We ran HSE on Ni₃RbCs₂H₉ [#166] and found that its volume is 13.2 A^3/atom.

We ran DFT-LDA on C11b Cr2Al [I4/mmm] (+2% uniaxial strain along [100]) and found that its volume is 12.0 A^3/atom.

We ran r²SCAN on YNbO4 [Cmmm] and found that its volume is 13.3 A^3/atom. Measurements on YNbO4 (C2/c) find a volume of 12.36 Å³/atom (diffraction).

When CuGePTe [#160] is calculated with WC, the volume is 23.3 A^3/atom.